DFT results

| crystal | symmetry | system | method | calculated electronic band gap [eV] | measured |
|---|---|---|---|---|---|
| Fr2CsH3 | I4/mmm | - | HSE06 hybrid DFT | 2.94 | - |
| Mg3Zn2O5 | R-3m | +1.6% biaxial strain in the (0001) plane | DFT-LDA | 2.84 | - |
| hexagonal ScFrTe2 | P63/mmc | - | SG4 | 0.67 | - |
| cubic ScLiC | F-43m | - | QSGW | 2.05 | - |
| tetragonal MgIn2S4 (magnesium thioindate) | I-42m | on the lattice of MgIn2Se4 | DSH | 3.24 | - |
| Mg2SiGeO6 | C2/m | - | HSE06 hybrid DFT | 5.64 | - |
| Rb2ZrBr6 | Fm-3m | on the lattice of Rb2ZrCl6 | HSE06 hybrid DFT | 3.74 | - |
| monoclinic LiAuCa | Cm | - | HISS | 0.00 | LiAuCa (Pnma): band gap 0 eV (metallic, no gap) |
| monoclinic CdCu2GeSeTe3 | Cm | -1.5% biaxial strain in the (001) plane | HSE06 hybrid DFT | 0.74 | - |
| monoclinic Cd4K2RbCsAs4 | C2/m | +2.4% uniaxial strain along [001] | LC-ωPBE | 5.25 | - |
| RbLiCu2Br4 | I222 | - | HSEsol | 3.48 | - |
| trigonal PtHfSSe3 | P3m1 | +1.5% biaxial strain in the (0001) plane | HSE06+D3 | 0.87 | - |
| InYScAl | F-43m | - | GGA-PBEsol | 0.00 | - |
| tetragonal Al5RhW4 | P4/m | - | HSE06 hybrid DFT | 0.00 | - |
| orthorhombic SnAu2Cu2Sc | Imm2 | - | LDA (VWN) | 0.00 | - |
| monoclinic SiP (silicon monophosphide) | Cm | - | HISS | 1.15 | SiP (Cmc21): band gap 1.71 eV |